Formula & Space group & System & measured & Method & Remark & Result \\
\hline
BSe & Fmm2 & - & - & CAM-B3LYP & - & calculated lowest direct bandgap 7.118 eV \\
In$_3$Ga$_4$AlAs$_8$ & Pm & +1% biaxial strain in the (010) plane & - & HSE06 & - & calculated lowest direct bandgap 0.570 eV \\
In$_3$GaS$_4$ & Cm & - & - & HSE06+D3(BJ) & - & calculated lowest direct bandgap 1.751 eV \\
Hg3ZnS4 & Amm2 & on the lattice of Hg3ZnSe4 & - & HSE06 & - & calculated lowest direct bandgap 0.631 eV \\
Mg$_2$Zn$_5$O$_7$ & Imm2 & - & - & HSE06 & - & calculated lowest direct bandgap 2.986 eV \\
CuAgB$_2$Se$_4$ & I$\bar{4}$ & - & - & ωB97X & - & calculated lowest direct bandgap 7.042 eV \\
BaLaS$_2$H & P4/nmm & on the lattice of BaLaS2F & - & TASK & - & calculated lowest direct bandgap 1.155 eV \\
NaCl & R3m & -3% biaxial strain in the (11-20) plane & unstrained NaCl (Fm-3m): band gap 9.1 eV & HSE06 & - & calculated lowest direct bandgap 6.165 eV \\
Pb$_3$Sn$_2$O$_7$ & R$\bar{3}$c & - & - & SCAN0 & - & calculated lowest direct bandgap 4.282 eV \\
Mg$_4$Sn$_3$S$_7$ & Imm2 & - & - & rev-vdW-DF2 & - & calculated lowest direct bandgap 0.683 eV \\
C2H6Br5SeTa & Cmc21 & +1.6% biaxial strain in the (100) plane & - & HSE06+D3(BJ) & - & calculated lowest direct bandgap 2.966 eV; hole conductivity effective mass (directional harmonic mean) 2.253 m0; E$_{strain}$ 0.615 meV atom⁻¹; average in-plane stress (σ$_{xx}$ + σ$_{yy}$)/2 (tensile > 0) 0.310 GPa \\
Li$_{2}$RbBrCl$_{2}$ & Immm, orthorhombic & [010] axis strained by +1.6%, remaining dimensions unchanged & - & r²SCAN & - & calculated lowest direct bandgap 5.571 eV \\
C$_{26}$H$_{18}$N$_4$Ni & Cmc2$_1$ & - & - & DD-RSH-CAM & - & calculated lowest direct bandgap 3.031 eV \\
LaNaSeSO8 & P3m1 & on the lattice of LaAgSeSO8 & - & r²SCAN & - & calculated lowest direct bandgap 4.475 eV \\
TiSn$_3$S$_8$ & P3m1 & - & - & MVS & - & calculated lowest direct bandgap 0.932 eV \\
coesite (SiO$_2$) & - & -2.4% uniaxial strain along [001] & unstrained SiO2 (P42/mnm): optical gap 8.75 eV (single crystal, 290 K, optical absorption threshold) & LDA & doubtful: a label or description may not fit the structure that was computed & calculated lowest direct bandgap 5.841 eV \\